Within r2SCAN, TaHf₃C₄ (R3̄m, rhombohedral) is found to have a theoretical band gap of 0.00 eV. Within TASK, CdLi₂GeO₄ (Pmn2₁, orthorhombic) is found to have a theoretical band gap of 4.22 eV. Within r2SCAN+rVV10, Ga₄GeSb₂Te (I4̄, tetragonal) is found to have a theoretical band gap of 0.64 eV. VHo₃O₆ (R3̄, rhombohedral) was studied in HSE06 (remark: 4f levels left out), where its theoretical band gap equals 3.04 eV. Within r2SCAN, BiTh (Pm3̄m, cubic) is found to have a theoretical band gap of 0.00 eV. gamma-InSe (R3m, rhombohedral) was studied in HSE06, where its theoretical band gap equals 1.15 eV. As measured, InSe (R3m) has a band gap of 1.25 eV (γ, single crystal, 298 K, PL peak energy, exfoliated multilayer flake about 20 nm thick, photoluminescence). MgZn3O4 (Pmn21) was studied in HSE06, where its theoretical band gap equals 3.23 eV. As measured, MgZn3O4 (alloy, P63mc) has a band gap of 3.83 eV (film, optical absorption). HgLi₂SiO₄ (I4̄2m, tetragonal) was studied in HSE06, where its theoretical band gap equals 2.81 eV. Tl₄Si₅O₁₂ (C2/c, monoclinic) was studied in r2SCAN, where its theoretical band gap equals 3.58 eV. Sc₂O₃ (R3̄c, rhombohedral) was studied in PBE0, where its theoretical band gap equals 6.80 eV. As measured, Sc2O3 (cubic, Ia-3) has a band gap of 6.0 eV. Within HSE06, Sm₂Te₃ (Pnma, orthorhombic) (remark: 4f levels left out) is found to have a theoretical band gap of 0.45 eV. Experiment gives Sm2Te3 (Pnma) a band gap of 0.7 eV. Within HSE06, CaGe₄O₉ (C2, monoclinic) is found to have a theoretical band gap of 5.17 eV. Within HSE06, MoCuO₄-III (P1̄, triclinic) is found to have a theoretical band gap of 3.34 eV. Within r2SCAN+U+rVV10, TiBaF₆ (Fm3̄m, cubic) is found to have a theoretical band gap of 5.63 eV. double perovskite NbScCa₂O₆ was studied in r2SCANh, where its theoretical band gap equals 4.72 eV. Within HSE06, NaSi3BO8 (P-1) is found to have a theoretical band gap of 7.17 eV. LN-type TiZnO₃ was studied in vdW-DF3-opt2, where its theoretical band gap equals 2.88 eV. When TiZnO3 (R-3) is measured, the band gap is 3.1 eV. Within r2SCAN, Al₄Co₅Fe (R3̄m, rhombohedral) is found to have a theoretical band gap of 0.00 eV. Within r2SCAN0, Cd3BeTe4 (I-42m) is found to have a theoretical band gap of 2.96 eV. beta-Ca₂SiO₄ was studied in evGW0, where its theoretical band gap equals 8.22 eV. Within HSE06, Ca2GaGeN (P21/m) is found to have a theoretical band gap of 0.41 eV. zinc blende GaAs (F4̄3m, cubic) was studied in HSEsol, where its theoretical band gap equals 1.42 eV. Experiment gives it a band gap of 1.43 eV (sphalerite, at Γ). NdBa₂SbO₆ (R3̄, rhombohedral) was studied in HSE06 (remark: 4f levels left out), where its theoretical band gap equals 5.81 eV. Within DD-r2SCANH with spin-orbit coupling, Cd₂MgO₃ (Cmc2₁, orthorhombic) is found to have a theoretical band gap of 3.10 eV. SnCdCu₂Te₂Se₂ (C2, monoclinic) was studied in r2SCAN+rVV10, where its theoretical band gap equals 0.11 eV. In₄Co₂Sc₃ (P6̄, hexagonal) was studied in PBEsol, where its theoretical band gap equals 0.00 eV. Within HSE06, CeBa₃Te₇ (Imm2, orthorhombic) is found to have a theoretical band gap of 0.84 eV. Within HSE06, G-type La₂Si₂O₇ is found to have a theoretical band gap of 6.94 eV. HgMoN2 (P63mc) was studied in r2SCANh, where its theoretical band gap equals 0.00 eV. Sn₂AgNa₃O₆ (C2/m, monoclinic) was studied in r2SCANh, where its theoretical band gap equals 2.18 eV. Within HSE06, ordered Mg₀.₄Cd₀.₂Zn₀.₄Te (C2, monoclinic) is found to have a theoretical band gap of 2.53 eV. Within DD-r2SCANH with spin-orbit coupling, Ag₂S₃ (Fdd2, orthorhombic) is found to have a theoretical band gap of 1.88 eV.